DFT results

Task: estimate the BEEF-vdW result for H8N2ClF (F-43m) (remark: doubtful).
Answer: directionally averaged hole effective mass (harmonic mean) 2.659 mₑ

Task: estimate the AM05 result for Bi2SSe2 (C2/m).
Answer: volume per atom 30.2 Å^3/atom

Q: What does r2SCAN+D3(BJ) give for InNbS3 (P21/m)?
A: The volume per atom is 19.6 Å^3/atom.

Task: estimate the GGA-PBEsol result for Ta10Si6C (P-31m).
Answer: mean density of states in a window of roughly ±0.4 eV centred on E_F 0.418 states/eV per atom

Task: estimate the rVV10 result for Ga2TeSe4 (C2/m).
Answer: electron effective mass m* 0.18 mₑ

Task: estimate the HSE06 hybrid DFT result for Nb3VCr2Co2 (Cmcm).
Answer: calculated band gap E_g 0.00 eV

Q: What does GGA-PBEsol give for Ti3S (P6322)?
A: The C44 is 25.32 GPa, the Poisson's ratio ν_H in the Hill approximation is 0.379, the v_L (polycrystal) is 6.285 km s⁻¹, the transverse elastic wave velocity in the polycrystal is 2.772 km s⁻¹ and the Θ_D (elastic) is 365.5 K.

Experimentally, Na3SbCo2O6 (C2/m) has a = 5.365 Å (synchrotron powder X-ray diffraction, on the paper's own axes).
Q: What does GGA-PBEsol give for O′3-type Na3SbCo2O6 (spins parallel)?
A: The lattice constant a is 5.393 Å, the b-axis lattice constant is 9.072 Å, the lattice parameter c is 5.634 Å, the density ρ is 5.134 g/cm³ and the mean nearest-neighbour (NN) spacing is 2.114 Å.

Q: What does PET-OMat-S (machine-learned potential) give for ZnSn4Se5 (R-3m)?
A: The volume per atom is 26.0 Å^3/atom.

Task: estimate the PBE0-1/3 result for Sr2HfZrF12 (C222).
Answer: calculated band gap E_g 10.68 eV

Q: What does SevenNet-0 (machine-learned potential) give for InSnO3 (P-31m)?
A: The bulk modulus B is 65 GPa.

Q: What does GGA-PBEsol give for CaPb2Nb3O9 (P-3m1)?
A: The E_f is -2.36 eV atom⁻¹.

Task: estimate the TM result for BaSrPt2Pb6 (Amm2).
Answer: mean density of states in a window of roughly ±0.2 eV centred on E_F 0.429 states/eV per atom

Q: What does GGA-PBEsol give for TaCu2 (Fd-3m)?
A: The E_f is 0.14 eV atom⁻¹.

Q: What does WC give for CaBi2O6 (P-31m)?
A: The bulk modulus B is 81 GPa.

Task: estimate the HSE06 hybrid DFT result for YMn3Ga9 (C2/m) (-1.5% uniaxial strain along [001]).
Answer: calculated band gap E_g 0.00 eV

Q: What does r2SCAN meta-GGA give for Ti2Ru6C (Fm-3m)?
A: The mean density of states in a window of roughly ±0.2 eV centred on E_F is 0.856 states/eV per atom.

Q: What does r2SCAN meta-GGA give for InGa5BAs7 (R3m)?
A: The E_f is -0.28 eV atom⁻¹.

Task: estimate the PET-MAD-S 1.6+D3(BJ) (machine-learned potential) result for RbKNaSb (P63mc).
Answer: bulk modulus B 14 GPa

Task: estimate the GGA-PBEsol result for Fe4CoNi15 (P4/mmm) (at 3 GPa).
Answer: net magnetization 1.12 μB per atom

Q: What does SCAN+rVV10 give for BaSb (C2/m)?
A: The volume per atom is 39.6 Å^3/atom.

Q: What does r2SCAN meta-GGA give for MgSiB4 (Pmmm)?
A: The mean density of states in a window of roughly ±0.4 eV centred on E_F is 0.153 states/eV per atom and the energy relative to the ordered P6/mmm structure is -2.602 meV per atom.

Q: What does HSE06 hybrid DFT give for TeO3 (R-3c) (-1.6% uniaxial strain along [0001])?
A: The electron effective mass m* is 0.55 mₑ.

Task: estimate the r2SCAN meta-GGA result for Mg2Ni2Ga3 (C2/m).
Answer: average of the 10 shortest interatomic distances from the Ni site 2.582 Å

Task: estimate the PET-OMAD-S (machine-learned potential) result for ZrTi2Pd5 (P4mm).
Answer: energy relative to the ordered Imm2 structure 6.106 meV per atom

Q: What does r2SCAN meta-GGA give for Cs2CuIrCl6 (Fm-3m)?
A: The lattice constant a is 9.940 Å, the density ρ is 4.966 g/cm³ and the mean nearest-neighbour (NN) spacing is 2.646 Å.

Task: estimate the optB86b-vdW result for Cs2ScI5 (P4/mmm) (-0.75% uniaxial strain along [001]) (remark: doubtful).
Answer: electron effective mass m* 2.94 mₑ

Q: What does r2SCAN meta-GGA give for Nb5B6 (Cmmm) (-2.4% biaxial strain in the (100) plane, other dimensions held)?
A: The mean nearest-neighbour (NN) spacing is 2.070 Å, the shortest center-to-vertex distance in the B coordination polyhedron is 1.763 Å and the largest B–ligand distance in the first coordination shell is 1.883 Å.

Q: What does MACE-MPA-0 (machine-learned potential) give for Ba2TiNbO6 (P4/mmm) (remark: without LO-TO splitting)?
A: The highest optical phonon frequency at Γ is 464 cm⁻¹.

Task: estimate the MACE-MPA-0 (machine-learned potential) result for Ag2Sb2MnTe6 (C2/m) (remark: without LO-TO splitting).
Answer: highest optical phonon frequency at Γ 177 cm⁻¹

Q: What does AK13 give for MgAsP (C222)?
A: The optical absorption threshold at 10 per micron is 2.887 eV, the 589 nm reflectivity is 25.87 %, the n(589 nm) is 3.071, the extinction coefficient at 589 nm is 0.007, the n(193 nm) is 1.973 and the extinction coefficient at 193 nm is 2.194.

Task: estimate the HSE06 hybrid DFT result for MoAu5 (Cmmm) (on the lattice of MoRh5).
Answer: mean density of states in a window of roughly ±0.2 eV centred on E_F 0.378 states/eV per atom, spin polarization near the Fermi level 0.90 % and maximum spin magnetic moment on a single atom 2.179 μB